DFT results

BiSr₄SbBr₂ (P2₁/m), superlattice, 2/2 stacking | HSE06 hybrid DFT | theoretical band gap 1.33 eV
V₂ZrC (Cmcm) | DFT (PBEsol) | volume 12.5 Å³/atom
CsGdS2 (R-3m) | MACE-MPA-0+D3(BJ) (machine-learned potential) | volume 29.0 Å³/atom; vs experiment: volume 29.41 Å³/atom (293 K, diffraction)
Cu₂Na₂BrClI₂ (P3m1), superlattice, 1/1 stacking | HSE06 hybrid DFT | theoretical band gap 2.79 eV